First-principles data

r2SCAN gives intermetallic Cs₄Ba₃SrBi₄ in I4̄2m an electron effective mass of 0.23 electron masses.

PBEsol gives BaPdP (barium palladium phosphide) in P6₃/mmc an elastic constant C44 of 29.28 GPa, a Poisson's ratio (Hill average) of 0.325, a longitudinal speed of sound in a polycrystal of 4.248 km/s, a transverse speed of sound in a polycrystal of 2.162 km/s and an elastic Debye temperature of 251.9 K.

r2SCAN predicts that MgCdZn₂S₄ (magnesium cadmium zinc sulfide) in Cm (+2.4% equibiaxial strain in (001)) has a lowest optical phonon at the zone centre (negative if imaginary) of 60.94 cm⁻¹, a mean electronic relative permittivity of 4.998 and a long-wavelength refractive index (mean over directions) of 2.236.

PBEsol gives intermetallic Ti₂IrAl₃ in R3̄m a density of states within about 0.2 eV of the Fermi level of 0.778 states/eV per atom, a shear modulus (Hill average) of 101.9 GPa, a Young's modulus (Hill average) of 251.2 GPa, an elastic constant C11 of 271.2 GPa, an elastic constant C12 of 82.09 GPa and an elastic constant C13 of 96.66 GPa.

HSE06 gives Ge₃Si in P4̄m2 (at 6 GPa) a calculated band gap of 1.0 eV.

PBEsol gives Sn₂SeS₃ in R3̄m (remark: doubtful) a static dielectric constant of 15.

PET-OMat-S (machine-learned potential) predicts that intermetallic ScPt₂ in I4/mmm has a volume of 17 Å³ per atom.

MACE-MPA-0 (machine-learned potential) gives Li₂BaTiO₄ (lithium barium titanium oxide) in I4̄2m (remark: without LO-TO splitting) a highest zone-center phonon of 693 cm⁻¹.

TM gives Co₂GaGe (cobalt gallium germanide) in Fm3̄m (+3% equibiaxial strain in (001)) a density of states within about 0.2 eV of the Fermi level of 0.379 states/eV per atom, a mean Fermi velocity of 5.102 10⁵ m/s, a spin polarisation near the Fermi level of 32.50 %, a largest spin moment on one atom of 0.718 μB, an energy relative to the unstrained cell of 17.95 meV/atom and a mean in-plane stress, positive in tension of 7.862 GPa.

r2SCAN gives calcium carbide-II (remark: without LO-TO splitting) a highest zone-center phonon of 1925 cm⁻¹. When it is measured, the highest zone-centre phonon is 1874 cm⁻¹ (powder, Raman).

r2SCAN predicts that Ca8N2Bi2TeSe in Amm2 has a volume of 26 Å³ per atom.

SCAN gives intermetallic NiPtCuAl in Pmmm (keeping the AgPtCuAl lattice) a magnetic moment of 0.0 μB per atom.

PET-MAD-S 1.6 (machine-learned potential) gives K₂Cu₂SeTe in P6̄m2 a lowest optical phonon at the zone centre (negative if imaginary) of 46.74 cm⁻¹.

HSE06 predicts that NaLiHfF₆ (sodium lithium hafnium fluoride) in P312 has a calculated smallest direct gap of 10.12 eV.

r²SCAN+rVV10 predicts that Cu₂Si (copper silicide) in Cmcm has a formation energy of 0.0 eV per atom.

optPBE-vdW gives LaPdGeN in P4/nmm a formation energy of -1.0 eV per atom.

TASK predicts that molybdenum(III) oxide (Mo₂O₃) in R3̄c (under uniaxial strain of +1% in the [112̄0] direction) has a density of states within about 0.2 eV of the Fermi level of 0.132 states/eV per atom.

MACE-MPA-0 (machine-learned potential) gives PbPdPt₂O₆ (lead palladium platinum oxide) in Cmmm a volume of 13 Å³ per atom.

BEEF-vdW gives SrAg₂SiSTe₃ in Cm an electron effective mass of 0.16 electron masses.

PBEsol gives In2BiSbSe4 in P2/m (+1.6% biaxial strain in the (001) plane) an energy relative to the unstrained cell of 2.756 meV/atom and a mean in-plane stress, positive in tension of 1.036 GPa.

HSE06 predicts that Mg3Mn3Se4Te2 in P3m1 (remark: not the ground state) has a largest spin moment on one atom of 4.548 μB.

r2SCAN gives bixbyite alumina in Ia3̄ a lowest optical phonon at the zone centre (negative if imaginary) of 246.6 cm⁻¹.

PBEsol gives CaHfSiO₅ in C2/c (remark: doubtful) a hole mass (harmonic mean over directions) of 1.263 m_e.

PBEsol gives Sr₂MgP₂ (strontium magnesium phosphide) in Cmc2₁ a volume of 26 Å³ per atom.